r²SCAN run on iron monoboride (FeB) (P6̄m2, hexagonal) finished: volume per atom = 8.0 Å^3/atom [measured: FeB (Pnma): volume 8.23 Å³/atom (300 K, diffraction)]
r²SCAN run on CaZn2P2 (P-3m1) finished: net magnetic moment μ = 0.00 μB/atom
r²SCAN run on 2H-cadmium(II) iodide (P3̄m1, trigonal) finished: high-frequency dielectric constant = 4.73 [measured: CdI2 (phase not stated): electronic permittivity 4.6 (in the basal plane, infrared reflectivity)]
r²SCAN run on Th4Sb3 (I-43d) finished: E_f = -0.89 eV/atom